Simulation summary

According to DFT (PBE), the (11-20) surface of Ru3Cu [P-6m2] (5.4 Å film) has a workfunction of 4.37 eV.
According to DFT (PBE), a (1 0 0) slab of Pt2GeSi [Pmma, no. 51] (d_slab = 7.5 Å) has a workfunction of 4.86 eV.
According to DFT (PBE), a (1 1 0) slab of B2 nickel monoaluminide [Pm-3m, no. 221] (d_slab = 10.2 Å) has a workfunction of 4.77 eV. Experimentally, it has a work function of 4.8 eV (single crystal, (110) face).
At the r²SCAN+rVV10 level, a (1 0 0) slab of Pb3Si2C [I-4m2, no. 119] (d_slab = 4.1 Å) shows a workfunction of 4.66 eV.